Calculated properties

formula; space group; case; theory; result; measured
skippenite (Bi2Se2Te); R-3m; -; GFN1-xTB (tight binding); volume 27.3 Å³/atom; volume = 29.43 Å³/atom (diffraction)
rock salt ScSe; -; -1.5% (111) biaxial strain; GW (G0W0 from PBEsol); computed band gap 0.00 eV; -
Sr8SnPbO12; R-3; [11-20] axis strained uniaxially by +1%; DFT (r2SCAN); "onset of strong absorption (10 per μm) 3.533 eV; reflectance at 589 nm 11.71 %; refractive index at 589 nm 2.041; extinction coefficient at 589 nm 0.000; refractive index at 193 nm 2.074; extinction coefficient at 193 nm 0.926"; -
CsOsF6; R-3m; -; DFT (LDA); volume 16.4 Å³/atom; -